DFT results

HSE06+D3 predicts that C₁₀H₁₂N₂O₈S₂ in P-1 (+2% biaxial strain in the (001) plane) has a cell volume per atom of 10 Å^3/atom. As measured, unstrained C10H12N2O8S2 (P-1) has a volume of 10.53 Å³/atom (diffraction). r2SCAN meta-GGA predicts that InGa₃As₃Sb in R3m has a cell volume per atom of 26 Å^3/atom. DFT (PBEsol) predicts that MgB₂Se₄ in I4/m has a cell volume per atom of 20 Å^3/atom. MACE-MPA-0+D3(BJ) (machine-learned potential) gives Cs₃AuGe₄ in Pmmn (-1.2% biaxial strain in the (001) plane) a cell volume per atom of 35 Å^3/atom. Experiment gives unstrained Cs3AuGe4 (Pmmn) a volume of 35.69 Å³/atom (diffraction).